Simulation summary

[rSCAN] BiSbSeTe₂, two-dimensional crystal: harmonic average of the effective mass of holes over crystal directions = 0.312 mₑ
[GW (G0W0 from PBE)] GaAl2AsSb2 (space group P3m1): computed direct gap Eg,dir = 0.666 eV
[DFT (LDA)] PbLa₂TiO₆ (space group R32), at p = 6 GPa: cell volume per atom = 15.4 A^3/atom
[optB88-vdW] NbC (space group P6₃/mmc): cell volume per atom = 13.4 A^3/atom; vs experiment: NbC (Fm-3m): volume = 11.16 Å³/atom (diffraction)
[HSE06@PBE] Cs2Pb2Cl3Br3 (space group P-4m2): computed direct gap Eg,dir = 2.221 eV; vs experiment: CsPbBr1.5Cl1.5 (alloy, Pnma): band gap = 2.72 eV
[PET-OMat-S (machine-learned potential)] fluoroperovskite TlCaF₃: lowest q = 0 optical phonon frequency ν_opt (minus sign if imaginary) = -39.05 cm-1
[rVV10] CuH₄CoO₄ (space group P1̄), -0.8% [100] uniaxial strain: a-axis lattice constant = 3.276 angstrom, unit-cell parameter b = 4.627 angstrom, c lattice constant = 5.515 angstrom, theoretical density = 3.826 g/cm3, mean nearest-neighbour distance = 1.188 angstrom, d_min(Cu–first shell) = 1.996 angstrom
[DFT-PBE] ordered Cd₀.₅Zn₀.₅O (space group P3m1) (remark: doubtful: the gap is so narrow that the bands may be crossed or inverted): computed direct gap Eg,dir = 0.040 eV